| crystal | space group | observed | method | remark | magnetic moment [Bohr magnetons per atom] |
|---|---|---|---|---|---|
| Heusler Ni2HfAl | Fm-3m | - | HSEsol | - | 0.15 |
| rhombohedral La-Ir compound LaIr<sub>3</sub> | R-3m | - | BLYP | - | 0.00 |
| MoPt2-type Pt<sub>2</sub>V | - | - | DFT (r2SCAN) | in its own antiferromagnetic order | 0.00 |
| hexagonal YbAgGe (ytterbium silver germanide) | P-62m | - | revPBE+D3 | - | 0.00 |
| orthorhombic BaFeF<sub>4</sub> (barium iron fluoride) | Cmc2<sub>1</sub> | - | r²SCAN+D4 | in its own antiferromagnetic order | 0.00 |
| CrBr3 | R-3 | saturation moment per atom = 0.75 μB (layered rhombohedral, magnetization) | vdW-DF2 | - | 0.75 |
| cubic Fe<sub>3</sub>O<sub>4</sub> | - | saturation moment per atom = 0.586 μB (inverse spinel, low temperature) | r²SCAN+U | - | 0.57 |
| monoclinic FeK<sub>2</sub>Ge<sub>3</sub>Se<sub>8</sub> | P2<sub>1</sub> | - | PBE+D3 | D3 may have made this false; in its own antiferromagnetic order | 0.00 |
| gadolinium gallium garnet (Ga<sub>5</sub>Gd<sub>3</sub>O<sub>12</sub>) | - | - | vdW-DF3-opt2 | in its own antiferromagnetic order | 0.00 |
| C15 Co<sub>2</sub>Zr | Fd-3m | - | HSE06+D3 | in its own antiferromagnetic order | 0.00 |
| L12 Pt<sub>3</sub>Lu | Pm-3m | - | rev-vdW-DF2 | - | 0.00 |
| cubic perovskite CoKF<sub>3</sub> | - | - | DFT-PBE | in its own antiferromagnetic order | 0.00 |
| hexagonal Pt<sub>2</sub>B (platinum boride) | P6<sub>3</sub>/mmc | - | vdW-DF3-opt2 | - | 0.00 |
| trigonal MnBr<sub>2</sub> (manganese bromide) | P-3m1 | - | MS2 | in its own antiferromagnetic order | 0.00 |
| full-Heusler MnRh<sub>2</sub>Ge | - | saturation moment per atom = 1.155 μB (saturation magnetisation) | HSEsol | - | 1.26 |
| β-FeNaO<sub>2</sub> | - | FeNaO2 (R-3m): saturation moment per atom = 1.25 μB (in a saturating field, pulsed-field magnetization to 25 T) | AM05 | in its own antiferromagnetic order | 0.00 |
| cubic Fe-Al compound FeAl | Pm-3m | - | rev-vdW-DF2 | - | 0.34 |
| FeI2 | P-3m1 | - | optB86b-vdW | in its own antiferromagnetic order | 0.00 |
| C15 NbCr2 | Fd-3m | - | PBE0 | - | 0.00 |
| tetragonal Co-Ga compound CoGa<sub>3</sub> | P4<sub>2</sub>/mnm | - | vdW-DF3-opt2 | - | 0.00 |
| rutile CrO2 | P42/mnm | saturation moment per atom = 0.69 μB (0 K) | r²SCAN+U | - | 0.67 |
| CuCrO2 | R-3m | - | RPBE | in its own antiferromagnetic order | 0.00 |
| α-USi<sub>2</sub> | - | - | AM05 | - | 0.00 |
| CdI2-type CoBr<sub>2</sub> | - | - | PBE+U | in its own antiferromagnetic order | 0.00 |